{"compound": "L12 Pd₃Ti", "space_group": "Pm3̄m", "system": "-1.5% biaxial strain parallel to (111)", "method": "r²SCAN+rVV10", "average volume per atom [A^3/atom]": 14.4, "experiment": "unstrained Pd3Ti (Pm-3m): volume 13.94 Å³/atom (diffraction)"}
{"compound": "AlGa₂PSb₂", "space_group": "P3m1", "method": "LAK", "calculated VBM–CBM gap [eV]": 0.00}
{"compound": "CaS₂Se₂Zn₃", "space_group": "R3m", "method": "MS0", "average volume per atom [A^3/atom]": 23.8}
{"compound": "AlMnRh₂", "space_group": "P4/mmm", "method": "MACE-MPA-0 (machine-learned potential)", "average volume per atom [A^3/atom]": 13.9}
{"compound": "Ta5V", "space_group": "Cmmm", "system": "+0.75% biaxial strain in the (010) plane", "method": "SevenNet-l3i5 (machine-learned potential)", "remark": "without LO-TO splitting", "highest-frequency Γ mode without LO–TO splitting [cm-1]": 209}
{"compound": "Be4Zn3CdSe8", "space_group": "P1", "method": "OFR2", "harmonic average of the effective mass of holes over crystal directions [m_0]": 0.424}
{"compound": "AuCl₂Rb₃", "space_group": "I4/mmm", "method": "MS1", "harmonic average of the effective mass of holes over crystal directions [m_0]": 1.187}
{"compound": "NbW", "space_group": "Cmme", "method": "PBEsol+DMFT", "largest screened d-shell local moment in the paramagnetic phase [μ_B]": 0.051, "largest equal-time local magnetic moment of any d shell [μ_B]": 1.724, "quasi-particle mass in units of the bare band mass": 1.056}
{"compound": "A15 PtV₃", "space_group": "Pm3̄n", "system": "biaxially strained by +2.4% in the (001) plane, cell otherwise fixed", "method": "MEAM (force field)", "E_strain [meV per atom]": 22.79, "mean in-plane normal stress in the tension-positive convention [GPa]": 10.13}
{"compound": "S₅SeSn₃", "space_group": "R3", "method": "optB88-vdW", "average volume per atom [A^3/atom]": 24.3}
{"compound": "NbOBr₂ (niobium oxide dibromide)", "space_group": "C2", "method": "r²SCAN+D3(BJ)", "cell length a [Å]": 14.00, "lattice parameter b [Å]": 3.879, "c-axis lattice parameter [Å]": 7.016, "volumetric mass density [g/cc]": 4.859, "average nearest-neighbor distance [Å]": 2.222, "β angle of the conventional unit cell [degrees]": 105.4}
{"compound": "moncheite (platinum ditelluride)", "method": "DFT-r2SCAN", "lowest optical phonon frequency at Γ (imaginary shown as negative) [cm-1]": 110.9}
{"compound": "ordered Sc₀.₅In₀.₅N", "space_group": "Amm2", "method": "PBE0", "average volume per atom [A^3/atom]": 11.9}
{"compound": "FePb₃SeTe₃", "space_group": "R3m", "method": "SevenNet-l3i5 (machine-learned potential)", "remark": "not the ground state", "stiffness matrix element C44 [GPa]": 36.30, "Poisson's ratio (Hill)": 0.243, "longitudinal sound velocity vl (polycrystalline) [km s⁻¹]": 2.914, "transverse acoustic velocity vT in polycrystalline form [km s⁻¹]": 1.698, "Debye temperature derived from elastic moduli [K]": 179.4}
{"compound": "AlCa₂Sn₃", "space_group": "Cm", "method": "DFT-r2SCAN", "mean distance between the tin site and the 10 closest atoms [Å]": 3.302}
{"compound": "MgRu₂Ta", "space_group": "P4/mmm", "method": "DFT-HSE06", "remark": "without LO-TO splitting", "highest-frequency Γ mode without LO–TO splitting [cm-1]": 326}
{"compound": "AsCaP₃Pd₂", "space_group": "Imm2", "system": "-1.2% biaxial strain parallel to (001)", "method": "PET-OMat-S (machine-learned potential)", "remark": "without LO-TO splitting", "highest-frequency Γ mode without LO–TO splitting [cm-1]": 474}
{"compound": "BCaRh₂Zn₂", "space_group": "P4/mmm", "method": "DFT-PBEsol", "formation energy [eV/atom]": -0.47}
{"compound": "ordered Mg₀.₅Zn₁.₅GeO₄", "space_group": "R3̄m", "method": "DFT-PBEsol", "average electron effective mass [m_0]": 0.25}
{"compound": "LuInV2O8", "space_group": "I-4", "method": "DFT-PBEsol", "bulk modulus K [GPa]": 161}
{"compound": "BiCsF₆K", "space_group": "P3m1", "method": "SevenNet-0 (machine-learned potential)", "average volume per atom [A^3/atom]": 20.4}
{"compound": "Ga₂LaNi₄Y", "space_group": "P6̄m2", "method": "SevenNet-l3i5 (machine-learned potential)", "remark": "without LO-TO splitting", "highest-frequency Γ mode without LO–TO splitting [cm-1]": 230}
{"compound": "BaTe₄Tl₂", "space_group": "Cccm", "method": "DFT-PBEsol", "average volume per atom [A^3/atom]": 37.2}
{"compound": "AlGaPoS₄", "space_group": "I4̄", "method": "DFT-r2SCAN", "low-frequency dielectric constant": 12.2}
{"compound": "hexagonal cadmium selenide", "system": "+2.25% shear, axes [11̄00] and [0001]", "method": "r²SCANh", "calculated smallest valence-to-conduction band gap at the same k-point [eV]": 1.609, "experiment": "unstrained CdSe (hexagonal, P63mc): band gap 1.74 eV"}
{"compound": "Ni4InGe3", "space_group": "Im-3m", "method": "DFT (LDA)", "calculated VBM–CBM gap [eV]": 0.00}
{"compound": "rock-salt tantalum carbide", "system": "+0.75% shear, axes [001] and [110]", "method": "LDA (VWN)", "electronic density of states near the Fermi level (within about 0.2 eV) [states/eV per atom]": 0.318, "avg. Fermi velocity vF [10⁵ m/s]": 9.331}
{"compound": "CdK₂S₄Sn", "space_group": "I4̄", "method": "DFT-PBEsol", "mean electronic dielectric constant ε∞": 4.696, "long-wavelength refractive index n∞ averaged over polarisation directions": 2.167, "optical birefringence (extraordinary minus ordinary)": -0.091}
{"compound": "CMoNTi", "space_group": "P4mm", "method": "DFT-PBEsol", "lowest optical phonon frequency at Γ (imaginary shown as negative) [cm-1]": 127.6}
{"compound": "Ca₂FN₂", "space_group": "C2/c", "method": "DFT-PBEsol", "average volume per atom [A^3/atom]": 14.5}
{"compound": "ThCr2Si2-type Co₂Si₂Sr", "method": "SG4", "average volume per atom [A^3/atom]": 15.9}
{"compound": "Cu₂Mo", "space_group": "R3̄m", "method": "DFT-r2SCAN", "volumetric mass density [g/cc]": 9.365, "average nearest-neighbor distance [Å]": 2.577, "cell length a [Å]": 2.635, "c-axis lattice parameter [Å]": 19.73, "mean distance between the copper site and the 12 closest atoms [Å]": 2.637}